Calculated properties

At the DFT-r2SCAN level, Mn<sub>2</sub>AlB<sub>2</sub> MAB phase (#65) (-1% uniaxial strain along [001]) shows a net spin moment of 0.2 μ_B/atom. At the DFT-PBEsol level, monoclinic C2 Ta3 Zr1 (#12) shows a formation enthalpy of -0.6 eV atom⁻¹. According to optB88-vdW, NiAg5In4 (C2/m) (+2.4% biaxial strain in the (001) plane, other dimensions held) has a DOS within ~0.2 eV of E<sub>F</sub> of 0.451 states/eV per atom. At the r²SCAN+D4 level, orthorhombic Ga2 O3 (#62) (+0.75% uniaxial strain along [100]) shows a computed band gap of 2.1 eV. Measurements on unstrained Ga2 O3 (phase not stated) find a band gap of 4.6 eV (probably optical gap). At the DFT-r2SCAN level, triclinic Ga1 Nb2 O8 Sc1 (#2) shows a cell volume per atom of 11 A^3/atom. At the HSE12s level, rhombohedral Ga1 Mn1 Ru2 (#166) (-0.75% biaxial strain in the (10-10) plane) shows a computed band gap of 0.0 eV. At the revM06 level, double perovskite NaLa<sub>2</sub>TaO<sub>6</sub> (+2.4% biaxial strain in the (100) plane) shows a computed band gap of 7.6 eV. At the SevenNet-l3i5 (machine-learned potential) level, monoclinic La2 O7 Zr2 (#12) (+1.5% biaxial strain in the (001) plane) shows a cell volume per atom of 19 A^3/atom. When unstrained La2 O7 Zr2 (Fd-3m) is measured, the volume is 14.35 Å³/atom (diffraction). According to DFT-HSE06, tetragonal Co1 V2 (#140) has a formation enthalpy of 0.1 eV atom⁻¹. At the SevenNet-0 (machine-learned potential) level, orthorhombic Ge1 O4 Pb2 (#62) (remark: without LO-TO splitting) shows a highest optical phonon frequency at Γ of 718 cm^-1. According to rSCAN, LiICl2 (P63/mmc) (at 2 GPa) has a directional harmonic mean hole mass ⟨1/m<sub>h</sub>*⟩⁻¹ of 0.776 m0. According to DFT-HSE06, Y2CoIr2Rh (C2/m) has a cell volume per atom of 17 A^3/atom. According to rVV10, trigonal Hg2 S1 Sn1 Te2 (#156) has a DOS within ~0.2 eV of E<sub>F</sub> of 0.070 states/eV per atom. According to DFT-HSE06, CdMg3Te4 (Pmm2) has a formation enthalpy of -0.9 eV atom⁻¹. At the DFT-PBEsol level, monoclinic Al3 Ir7 (#12) shows an average Ir-site bond length (first coordination sphere) of 2.746 Å. At the DFT (LDA) level, trigonal S3 Se2 Te1 Ti3 (#156) (on the lattice of Mo3S3Se2Te) shows a DOS within ~0.2 eV of E<sub>F</sub> of 0.777 states/eV per atom.